Within PBEsol, tetragonal Al2MnTa [P4/mmm] is found to have a bulk elastic modulus of 154 GPa.
Within vdW-DF-cx, tetragonal SnCaS2 [P4/nmm] (initialized as orthorhombic Pmn2_1) is found to have a bulk elastic modulus of 58 GPa.
In experiments on Ga2Mo2C (P63/mmc), the bulk modulus is 139 GPa (synchrotron X-ray diffraction in a diamond anvil cell). hexagonal Ga2Mo2C [P63/mmc] was studied in PET-OMAD-S (machine-learned potential), where its bulk elastic modulus equals 136 GPa.
Within r²SCAN, La5Cu4Al [P4/mmm] is found to have a bulk elastic modulus of 55 GPa.